Computed values

CoHf6N4 [Cmcm] by r2SCAN+rVV10 -> formation energy from the elements -1.57 eV atom⁻¹
YScO3 [Ibca] by PBE0 -> ε_∞ 3.74, lowest optical phonon frequency ω_opt(Γ) 128 cm⁻¹, highest phonon frequency at Γ with the non-analytical term correction 688 cm⁻¹
BeZnSi2P4 [I-4, No. 82] by a photodiode's simulation (drift-diffusion, with HSE06's gap and carriers and r2SCAN's spectrum) (remark: for evenly absorbed light, since the calculation absorbs none) -> photodiode 3 dB bandwidth 82.26 GHz, J_sat 36501.3 A/cm²
pavonite (AgBi3S5) by r2SCAN+rVV10 -> calculated bandgap 0.69 eV; vs experimental value: band gap = 0.6 eV (polycrystal, 295 K, diffuse reflectance absorption edge)
KInTe2 [I4/mcm, No. 140] by r2SCAN+rVV10 -> conduction-band effective mass 0.30 m₀
AgCu2(O2)(SO4)2 [P-1] by r2SCAN+U -> theoretical density 4.14 g/cm3, energy above the convex hull of competing phases 37 meV atom⁻¹
Sn4SbTe3 [I4/mmm, No. 139] by optB86b-vdW -> theoretical density 6.52 g/cm3, energy above the convex hull of competing phases 25 meV atom⁻¹, density of states at the Fermi level 0.47 per eV per atom
Li2SrSiTe4 [I-42m, No. 121] by DFT-r2SCAN -> calculated E_g^dir 0.97 eV
MgAl2S4 [P-3m1, No. 164] by r2SCAN+rVV10 -> magnetization M 0.00 μ_B/atom
C2N2 [Pbca, No. 61], (001) surface by DFT-r2SCAN -> ionisation energy 9.10 eV
ordered Mg0.2Zn0.8Te [I-4, No. 82], temperature: 300 by Boltzmann equation in r2SCAN+rVV10 -> lattice thermal conductivity (κ_xx + κ_yy + κ_zz)/3 at 300 K (r2SCAN, BTE) 14.27 W/m·K, lowest directional κ_L at 300 K (r2SCAN+vdW) 13.67 W/m·K, r2SCAN+rVV10 anisotropy ratio (max/min) of the lattice thermal conductivity at 300 K 1.07, average frequency-normalised phonon broadening at 300 K from r2SCAN including dispersion interactions 1.1 %, Wigner coherence term as a fraction of the total lattice thermal conductivity at 300 K (r2SCAN, Boltzmann transport) 0.85 %
RbV4O10 [C2/m] by DFT-r2SCAN (remark: the magnetic order is undecided) -> maximum local magnetic moment 0.24 Bohr magnetons, magnetic polarization J 0.00 T, absolute value of the spin polarization at E_F 0.00 %, magnetic energy difference ΔE = E_other − E_FM (lowest-energy other order) -1 meV per magnetic atom
MnNiSn [F-43m, No. 216], (111) surface by DFT-r2SCAN -> surface energy per unit area 1.22 J/m2
ordered In1.5Ga0.5O3 [Ia-3, No. 206] by DFT-HSE06 -> calculated bandgap 2.74 eV
ordered Mg0.25Zn0.75O [P-43m, No. 215] by DFT-HSE06 -> lattice contribution to the thermal conductivity at 300 K, maximum over all directions (Boltzmann transport, HSE06) 37.59 W/m·K
SmAu2Si2 [I4/mmm, No. 139] by DFT-r2SCAN -> ratio of the two largest principal plasma energies (smaller/larger) 0.99, flat-surface solar absorptance 45 %, visible light transmittance of a film 10 nm thick 25 %, localized surface plasmon resonance quality factor −ε_1/ε_2 at 633 nm 0.00, reflectivity at 633 nm 49 %, absolute reflectance anisotropy between polarizations at 633 nm 4 points